{"compound": "Ba2ZrTiO6", "space_group": "Fm-3m", "system": "at 10 GPa", "method": "PBE", "cell volume per atom [Å³ per atom]": 13.2}
{"compound": "TaSi3C2Ge2", "space_group": "P3m1", "method": "rev-vdW-DF2", "cell volume per atom [Å³ per atom]": 14.9}
{"compound": "Al7Mo", "space_group": "Pm-3", "method": "PBEsol", "cell volume per atom [Å³ per atom]": 15.8}
{"compound": "NbSn2S5Se", "space_group": "P3m1", "method": "PBE+D3(BJ)", "cell volume per atom [Å³ per atom]": 21.6}
{"compound": "B2 NiAl", "space_group": "Pm-3m", "method": "WC", "cell volume per atom [Å³ per atom]": 11.7, "experiment": "volume = 11.96 Å³/atom (diffraction)"}
{"compound": "MoSiC2", "space_group": "P63mc", "system": "-1% (0001) biaxial strain", "method": "PBEsol", "cell volume per atom [Å³ per atom]": 11.3}
{"compound": "InB3P4", "space_group": "P-43m", "method": "AM05", "cell volume per atom [Å³ per atom]": 14.8}
{"compound": "IrRu", "space_group": "P4/mmm", "method": "PET-OMat-S (machine-learned potential)", "cell volume per atom [Å³ per atom]": 14.1}
{"compound": "Hf2ZrSnSe8", "space_group": "I-42m", "method": "SevenNet-0+D3(BJ) (machine-learned potential)", "cell volume per atom [Å³ per atom]": 23.4}
{"compound": "CaSrHf2O6", "space_group": "P4/mmm", "method": "PBEsol", "cell volume per atom [Å³ per atom]": 13.8}
{"compound": "NbW3S4Se4", "space_group": "Pm", "method": "GFN1-xTB (tight binding)", "cell volume per atom [Å³ per atom]": 17.6}
{"compound": "InGaO3", "space_group": "R-3", "system": "-2.4% biaxial strain in the (0001) plane", "method": "PET-MAD-S 1.6 (machine-learned potential)", "cell volume per atom [Å³ per atom]": 10.8, "experiment": "unstrained InGaO3 (P63/mmc): volume = 11.42 Å³/atom (diffraction)"}
{"compound": "cubic HfO2", "method": "PET-OMAD-S (machine-learned potential)", "cell volume per atom [Å³ per atom]": 10.6, "experiment": "volume = 11.15 Å³/atom (diffraction)"}
{"compound": "MgSnO2", "space_group": "P21/m", "system": "ε_[010] = -1%, uniaxial", "method": "MACE-MPA-0 (machine-learned potential)", "cell volume per atom [Å³ per atom]": 16.5}
{"compound": "Ag2ZnO2", "space_group": "P21/c", "method": "vdW-DF-cx", "cell volume per atom [Å³ per atom]": 14.1}
{"compound": "Hf3W3C5", "space_group": "Cm", "system": "+1.5% biaxial strain in the (001) plane", "method": "PET-OMat-S (machine-learned potential)", "cell volume per atom [Å³ per atom]": 12.5}
{"compound": "TaNbMoP3", "space_group": "R3", "system": "+0.8% (10-10) biaxial strain", "method": "PBEsol", "cell volume per atom [Å³ per atom]": 15.2}
{"compound": "Ti2CrN3", "space_group": "Immm", "method": "MACE-MPA-0 (machine-learned potential)", "cell volume per atom [Å³ per atom]": 9.1}
{"compound": "BaSrZrSnO6", "space_group": "F-43m", "method": "r2SCAN+rVV10", "cell volume per atom [Å³ per atom]": 14.0}
{"compound": "SbTe4", "space_group": "P4/mcc", "system": "-0.75% (001) biaxial strain", "method": "PET-OMat-S (machine-learned potential)", "cell volume per atom [Å³ per atom]": 33.7}
{"compound": "Sr3CrN3", "space_group": "P63/m", "system": "+3% uniaxial strain along [1-100]", "method": "PBE", "cell volume per atom [Å³ per atom]": 20.2}
{"compound": "LiAgO", "space_group": "I4/mmm", "system": "started as I4/mmm", "method": "PBE", "cell volume per atom [Å³ per atom]": 13.7}
{"compound": "SnSiGe2O8", "space_group": "P-1", "system": "-0.5% (001) biaxial strain", "method": "PBE", "cell volume per atom [Å³ per atom]": 9.9}
{"compound": "TaNbC2", "space_group": "P-6", "system": "P = 2.5 GPa", "method": "RPBE", "cell volume per atom [Å³ per atom]": 12.3}